Calculated properties

| formula | symmetry | case | functional | remark | result | measured |
|---|---|---|---|---|---|---|
| orthorhombic gallium tantalate | Cmc21, No. 36 | +1% (010) biaxial strain | DFT (PBE) | - | mean electron mass 0.66 m_e | - |
| orthorhombic ordered Hf0.5Zr0.5SiO4 | Cmm2, No. 35 | - | MACE-MPA-0+D3(BJ) (machine-learned potential) | - | energy of formation -3.1 eV/atom | - |
| rhombohedral ordered In0.5Al0.5P | R3m, No. 160 | - | r2SCAN+rVV10 | - | mean electron mass 0.36 m_e | - |
| trigonal CrHf4NbN6 | P-3m1, No. 164 | +2.4% [0001] uniaxial strain, lateral dimensions fixed | DFT (PBEsol) | doubtful | energy relative to the unstrained cell 7.809 meV/atom | - |
| trigonal Cd2HgZn3Te6 | P3m1, No. 156 | 10% unlike-species pairs, P3m1 ordering | PBE+D3(BJ) | doubtful: it includes the strain energy of another functional's geometry | energy relative to the P3m1 order with 20% unlike pairs -0.288 meV/atom | - |
| trigonal Ag5Pb2O6 | P-31m, No. 162 | - | DFT (PBE) | - | density of states within about 0.4 eV of the Fermi level 0.103 states/eV per atom | - |
| rhombohedral ordered ZnS0.5Se0.5 | R3m, No. 160 | uniaxial strain ε = -0.8% along [0001] | DFT (PBEsol) | - | mean transverse strain 0.202 % | - |
| trigonal Ga3P2As | P3m1, No. 156 | - | SevenNet-l3i5 (machine-learned potential) | - | energy of formation -0.4 eV/atom | - |
| hexagonal Ti3V2Si3 | P63/mcm, No. 193 | +3% (10-10) biaxial strain | r2SCAN meta-GGA | - | lattice constant c 5.073 Å; density 4.608 g/cm³; mean distance to the nearest neighbour 2.543 Å; shortest distance from Ti to its first shell of neighbours 2.525 Å; longest distance from Ti to its first shell of neighbours 3.243 Å; strain normal to the (10-10) plane -1.811 % | - |
| monoclinic ordered Sn0.5Ge0.5Sb2Se4 | Cm, No. 8 | uniaxial strain ε = +1.5% along [100] | HSE06@PBE | - | calculated band gap 0.3 eV | - |
| Y4NiCd | F-43m | - | DFT (PBE) | - | lattice constant a 13.54 Å | a = 13.56 Å (Guinier powder X-ray diffraction) |
| orthorhombic lithium metasilicate | Cmc21, No. 36 | -2.4% (001) biaxial strain | r2SCAN meta-GGA | - | volume 9 Å³/atom | unstrained Li2SiO3 (Cmc21): volume 9.83 Å³/atom (298 K, diffraction) |
| tetragonal CsKHCl | P4mm, No. 99 | uniaxial strain ε = -1.2% along [001] | DFT (PBEsol) | - | lattice constant a 4.373 Å; lattice constant c 6.826 Å; density 2.652 g/cm³; mean distance to the nearest neighbour 2.890 Å; shortest distance from H to its first shell of neighbours 2.662 Å; longest distance from H to its first shell of neighbours 2.662 Å | - |
| tetragonal ordered PbZr0.5Hf0.5O3 | P4/mmm, No. 123 | pressure: 9 GPa | DFT (PBE) | - | calculated smallest direct gap 2.474 eV | - |
| orthorhombic ordered W0.5Mo0.5 | Cmmm, No. 65 | -2% (010) biaxial strain | PW91 | - | calculated band gap 0.0 eV | - |
| Hf2N2O | Cm | +2.25% shear strain between [010] and [100] | DFT (PBE) | - | calculated smallest direct gap 2.199 eV | - |